Q: What does LDA give for alpha-BeSO₄ (ε_biax = +1.2% in the (001) plane)?
A: The theoretical E_g (direct) is 7.239 eV.

Q: What does PBEsol give for B1 PbSe?
A: The orientation-averaged phonon thermal conductivity at 300 K is 1.958 W/(m·K) and the mean κ_lat of the monoisotopic crystal at T = 300 K is 1.968 W/(m·K).
Measurements on PbSe (Fm-3m) find a thermal conductivity of 1.7 W/(m K) (lattice part, approximate).

Q: What does PBEsol give for ordered Ge₀.₂₅Si₀.₇₅ (P3m1, trigonal)?
A: The cell parameter a is 3.863 Å, the cell parameter along the c axis is 12.77 Å, the density is 3.159 g/cm³ and the nearest-neighbor distance averaged over all atoms is 2.369 Å.

Q: What does r2SCAN give for L12 AuCu3 (Pm-3m)?
A: The volume per atom is 13.1 Å3/atom.
Experiment gives AuCu3 (Pm-3m) a volume of 13.08 Å³/atom (diffraction).